DFT results

1. ThCr2Si2-type BaRh2As2: DFT-PBEsol electronic density of states near the Fermi level (within about 0.2 eV) 0.650 states/eV per atom
2. A7 elemental antimony, external pressure of 2 GPa: DFT-PBE (remark: doubtful) electronic density of states near the Fermi level (within about 0.2 eV) 0.081 states/eV per atom
3. NiAs-type SnCu, external pressure of 2 GPa: PBEsol+SOC electronic density of states near the Fermi level (within about 0.2 eV) 0.304 states/eV per atom, mean Fermi speed 11.20 10⁵ m/s
4. titanium in P6/mmm, #191: AM05 electronic density of states near the Fermi level (within about 0.2 eV) 0.964 states/eV per atom, mean Fermi speed 2.351 10⁵ m/s, G_VRH 65.30 GPa, E_VRH 165.4 GPa, elastic stiffness c11 205.4 GPa, elastic stiffness c12 84.27 GPa; vs experiment: shear modulus 60 GPa (polycrystal, resonant ultrasound), Young's modulus 152 GPa (polycrystal, resonant ultrasound), C11 178.9 GPa (300 K, measured polycrystal stiffness), C12 90.2 GPa (300 K, measured polycrystal stiffness)
5. Hf2ZrC2N in P-3m1, #164, lattice fixed to that of Hf2TaC2N: DFT-PBEsol electronic density of states near the Fermi level (within about 0.2 eV) 0.161 states/eV per atom
6. CsS2 in I4/mmm, #139: DFT-PBE electronic density of states near the Fermi level (within about 0.2 eV) 1.491 states/eV per atom, mean Fermi speed 1.880 10⁵ m/s
7. titanium(III) nitride: vdW-DF-cx electronic density of states near the Fermi level (within about 0.2 eV) 0.409 states/eV per atom, mean Fermi speed 7.245 10⁵ m/s
8. AlB2-type scandium diboride in P6/mmm, #191, external pressure of 1.5 GPa: RPBE electronic density of states near the Fermi level (within about 0.2 eV) 0.300 states/eV per atom, mean Fermi speed 6.068 10⁵ m/s
9. LiIrIn2 in Fm-3m, #225: LAK electronic density of states near the Fermi level (within about 0.2 eV) 0.339 states/eV per atom, mean Fermi speed 9.589 10⁵ m/s
10. SrPd in Cmcm, #63: vdW-DF2 electronic density of states near the Fermi level (within about 0.2 eV) 0.253 states/eV per atom, mean Fermi speed 3.511 10⁵ m/s
11. bcc elemental rubidium, biaxial ε∥ = -0.8%, (001) plane: DFT-r2SCAN electronic density of states near the Fermi level (within about 0.2 eV) 0.827 states/eV per atom, mean Fermi speed 8.180 10⁵ m/s, orientationally averaged unscreened plasma frequency 3.814 eV, free-carrier plasma energy in the ab plane 3.814 eV, Drude plasma energy ħω_p along the c axis 3.813 eV, direction-averaged ρλ 26.55 10⁻¹⁶ Ω m²; vs experiment: unstrained Rb (Im-3m): plasma energy 3.65 eV (from optical plasma edge, core polarisation neglected)
12. molybdenum: DFT-PBEsol electronic density of states near the Fermi level (within about 0.2 eV) 0.622 states/eV per atom, mean Fermi speed 8.047 10⁵ m/s, G_VRH 128.8 GPa, E_VRH 335.2 GPa, elastic stiffness c11 497.8 GPa, elastic stiffness c12 171.6 GPa; vs experiment: shear modulus 125.6 GPa, Young's modulus 320 GPa (bcc), C11 441 GPa (cubic, single crystal, 298 K, adiabatic), C12 176 GPa (single crystal, 293 K, ultrasonic)